Computed values

Calculations on ZrTiIr (space group Imma, no. 74) (+1% biaxial strain in the (001) plane) with DFT (PBEsol) yield a volume of 17.2 Å³ per atom.
Measurements on Ti3C2Si (P63/mmc) at ambient pressure find a volume of 11.89 Å³/atom (diffraction). With PET-OMat-S (machine-learned potential), we obtain for Ti₃C₂Si MAX phase (at 6 GPa) a volume of 11.7 Å³ per atom.
With DFT (PBEsol), we obtain for Co₆SiSb (space group P4/mmm, no. 123) (-2.25% uniaxial strain along [001]) a volume of 11.1 Å³ per atom.
Calculations on MoPt₂Se₄STe (space group Cm, no. 8) with DFT (PBEsol) yield a volume of 20.4 Å³ per atom.
Calculations on TiMo₂Al₂ (space group P4/mbm, no. 127) (-1.2% biaxial strain in the (110) plane) with hybrid DFT (HSE06) yield a volume of 15.0 Å³ per atom.
Calculations on Hf₂Mn₂Zn (space group Immm, no. 71) with SevenNet-l3i5 (machine-learned potential) (remark: doubtful: it relaxed to a cell whose proportions differ from the given one's by over 8%) yield a volume of 15.8 Å³ per atom.
In experiments on Mo5Si3 (I4/mcm), the volume is 14.17 Å³/atom (diffraction). Calculations on D8m pentamolybdenum trisilicide with DFT (r2SCAN) yield a volume of 14.2 Å³ per atom.
Calculations on V₄Mn₅O₁₂ (space group C2/c, no. 15) with DFT (PBEsol) yield a volume of 10.7 Å³ per atom.
With AM05, we obtain for GeTiO3 (space group P4mm) (at 4 GPa) a volume of 11.9 Å³ per atom.
With DFT (r2SCAN), we obtain for Mn2HfWO8 (space group Cmmm) a volume of 11.4 Å³ per atom.
With SevenNet-l3i5 (machine-learned potential), we obtain for Ni₇Si (space group Fm-3m, no. 225) a volume of 10.8 Å³ per atom.
With PET-OMAD-S (machine-learned potential), we obtain for ordered KSn₂Se₀.₅S₃.₅ (space group P1, no. 1) (+2% biaxial strain in the (010) plane) a volume of 30.1 Å³ per atom.